Calculated properties

Compound  Space group  System  Method  Remark  Result  lab value
WTa3Co7Cu  P3m1  -  DFT (PBEsol)  -  formation enthalpy -0.1 eV/atom  -
UAu2  Cmmm  under biaxial strain of +3% in the (001) plane  DFT (PBEsol)  doubtful: the result may have an error that comes from the set-up or the analysis  max. atomic spin moment ms 2.238 μB  unstrained UAu2 (P6/mmm): ordered moment 1 μB (for U, 2 K, magnetometry and neutron diffraction)
SrNiBr6  R-3  -  DFT (PBEsol)  -  theoretical smallest valence-to-conduction band gap at the same k-point 0.512 eV  -
Co6CAs2  P-31m  at 10 GPa  MACE-MPA-0 (machine-learned potential)  -  volume per atom 11 Å³/atom  -
CdI2-type hafnium(IV) sulfide  -  uniaxial [0001] strain of +2%  rev-vdW-DF2  -  average electron effective mass 0.56 m0  -
Co2Pt2Cu3  C2/m  under biaxial strain of +1.5% in the (001) plane, other dimensions fixed  HSE03  -  theoretical VBM–CBM gap 0.0 eV  -
Sr2PdH4  I4/mmm  -  SCAN+rVV10  -  mh* (harmonic average over directions) 0.844 m0  -
elpasolite-type Cs2KBiBr6  -  -  BEEF-vdW  -  volume per atom 45 Å³/atom  -